{"formula": "CuAu-ordered CuInS2", "sg": "P-4m2", "case": "+1% biaxial strain in the (001) plane", "measured": "unstrained CuInS2 (I-42d): highest zone-centre phonon 328 cm⁻¹ (infrared spectroscopy)", "xc": "DFT (PBEsol)", "remark": "without LO-TO splitting", "highest-frequency Γ mode without LO–TO splitting [cm^-1]": 300}
{"formula": "CoCu5", "sg": "P4/mmm", "case": "in the unit cell of CoPt5", "xc": "PBEsol+SOC", "DOS within ~0.2 eV of EF [states/eV per atom]": 0.749, "largest local spin magnetic moment μ_spin [μ_B]": 1.876, "maximum magnitude of the site-projected orbital moment [μ_B]": 0.151}